* tetragonal GeZrSi<sub>2</sub>O<sub>8</sub> in I-4m2, lattice parameters set to NbZrSi<sub>2</sub>O<sub>8</sub> values: PBEsol mean distance to the nearest neighbour 1.724 Å, mean distance from the Ge site to its 8 nearest neighbours 2.141 Å
* rhombohedral silver indium selenide in R3m: r2SCAN volume 28.3 Å³/atom [observed: AgInSe2 (I-42d): volume 27.27 Å³/atom (diffraction)]
* cubic SiSn in F-43m: LDA+SOC (remark: doubtful: it includes the strain energy of another functional's geometry) energy relative to the R3m structure -33.61 meV/atom
* orthorhombic Mo<sub>2</sub>Pt<sub>3</sub>Pd intermetallic in Pmm2, (001) in-plane biaxial strain of +1%: PBEsol lattice constant a 2.768 Å, lattice constant b 3.963 Å, lattice constant c 8.180 Å, density 16.35 g/cm³, mean distance to the nearest neighbour 2.703 Å, shortest distance from Pt to its first shell of neighbours 2.677 Å
* Ga3As2Sb in P3m1: PBEsol volume 24.6 Å³/atom
* Al<sub>2</sub>SeS, sheet: PBE calculated band gap 2.04 eV
* monoclinic Pb<sub>5</sub>Se<sub>3</sub>Te<sub>2</sub> in C2/m: PBEsol volume 30.3 Å³/atom
* InAlO3 in R3: SevenNet-l3i5 (machine-learned potential) lowest optical phonon at the zone centre (negative if imaginary) 132.2 cm⁻¹
* orthorhombic platinum palladium silicide (PtPdSi<sub>2</sub>) in Pmc2<sub>1</sub>, (010) in-plane biaxial strain of +3.6%: PBE lattice constant a 3.685 Å, lattice constant b 5.878 Å, lattice constant c 5.827 Å, density 9.411 g/cm³, mean distance to the nearest neighbour 2.457 Å, shortest distance from Pd to its first shell of neighbours 2.469 Å
* orthorhombic TiWSn<sub>4</sub> intermetallic in Fdd2, (001) in-plane biaxial strain of +3%: PET-MAD-S 1.6 (machine-learned potential) volume 22.0 Å³/atom
* anti-Ruddlesden-Popper Sr<sub>4</sub>Sb<sub>2</sub>O: PBE calculated band gap 0.94 eV
* β-tellurium trioxide, at 5 GPa: PBE lattice constant a 4.928 Å, lattice constant c 13.19 Å, density 6.309 g/cm³, mean distance to the nearest neighbour 1.939 Å, shortest distance from Te to its first shell of neighbours 1.939 Å, longest distance from Te to its first shell of neighbours 1.939 Å [observed: TeO3 (R-3c) at ambient pressure: a = 4.901, c = 13.03 Å (powder X-ray diffraction), density 5.08 g/cm³ (288 to 298 K)]